SevenNet-0 (machine-learned potential) gives SnIn<sub>4</sub>Ag<sub>2</sub> (I4mm, no. 107) (+2.4% biaxial strain parallel to (100), zero out-of-plane strain) an E(ε) − E(0) of 6.917 meV atom⁻¹ and an average in-plane stress (σ<sub>xx</sub> + σ<sub>yy</sub>)/2 (tensile > 0) of 1.787 GPa.

PW91 predicts that ordered Mn<sub>3</sub>Sn<sub>0.5</sub>Ge<sub>0.5</sub>C (P4/mmm, no. 123) has a net spin moment of 0.59 Bohr magnetons per atom. When Mn3Sn0.5Ge0.5C (alloy, Pm-3m) is measured, the saturation moment per atom is 0.144 μB (1.8 K, isothermal magnetization M(H)).

r²SCAN predicts that fluorite-type tin(IV) oxide has a formation energy per atom of -1.69 eV/atom. Measurements on SnO2 (tetragonal, P42/mnm) find a formation enthalpy of -577.6 kJ/mol (298.15 K).

PBE gives TiTa<sub>3</sub>B<sub>4</sub> (Pm-3m, no. 221) a mean atomic volume of 12.0 Å3/atom.

PBEsol predicts that a sheet of MoSe2 (+2% uniaxial strain in its plane, at right angles to a shortest lattice vector) has a mean NN distance of 2.515 Å, a separation of the outermost nuclei along the surface normal of 3.310 Å, a shortest bond length from Mo to its first coordination sphere of 2.515 Å, a first-shell Mo bond distance (max.) of 2.531 Å and an in-plane lateral strain of -0.395 %.

LDA predicts that InAlPSb (P3m1) has an electronic density of states near the Fermi level (within about 0.2 eV) of 0.085 states/eV per atom.

PBEsol predicts that TiCo (Pm-3m, no. 221) (cell parameters taken from CoAl) has a mean NN distance of 2.451 Å and an average nearest-neighbor distance at the 8-coordinate Ti site of 2.451 Å.

LDA predicts that plumbous bromide (PbBr<sub>2</sub>) (Cmce, no. 64) ((001) in-plane biaxial strain of -1%) has a mean atomic volume of 32.7 Å3/atom. As measured, unstrained PbBr2 (Pnma) has a volume of 30.34 Å³/atom (diffraction).

MACE-MPA-0 (machine-learned potential) gives Bi<sub>2</sub>SrO<sub>6</sub> (P-31m, no. 162) (-3% strain applied along the [0001] axis) an E(ε) − E(0) of 2.682 meV atom⁻¹ and a uniaxial stress (tension positive) of -1.679 GPa.

GLLB-SC gives SiPCl (P1) (-1.6% uniaxial strain along [001]) (remark: doubtful) an average electron effective mass of 0.99 mₑ.

SevenNet-l3i5 (machine-learned potential) gives MnFePtNi (Pmmm) a shear modulus (VRH average) of 55.16 GPa, a Young's modulus (Voigt–Reuss–Hill average) of 148.1 GPa, a Poisson's ratio (Voigt–Reuss–Hill average) of 0.343, a polycrystalline longitudinal sound velocity of 4.392 km/s, a shear sound speed (polycrystalline) of 2.150 km/s and an elastic Debye temperature θ<sub>D</sub> of 308.3 K.

PBE gives NbMoN<sub>2</sub> (P-6m2, no. 187) (+1.6% strain applied along the [0001] axis) a mean atomic volume of 10.5 Å3/atom.

revPBE gives indium monophosphide (InP) an average electron effective mass of 0.04 mₑ. Measurements on InP (F-43m) find an electron mass of 0.077 m_e (zincblende, 300 K).

GW (G0W0 from LDA) predicts that rock-salt lead monoselenide (Fm-3m, no. 225) (+2% biaxial strain parallel to (111), zero out-of-plane strain) has a computed smallest direct gap of 0.702 eV. As measured, unstrained PbSe (rocksalt, Fm-3m) has a smallest direct gap of 0.29 eV (300 K, direct).

HSE03 predicts that lanthanum yttriate (LaYO<sub>3</sub>) (P3m1, no. 156) has a computed band gap of 5.27 eV.

r²SCAN predicts that In4PAs2Sb (P3m1) (remark: without LO-TO splitting) has an ω<sub>max</sub>(Γ) of 310 cm-1.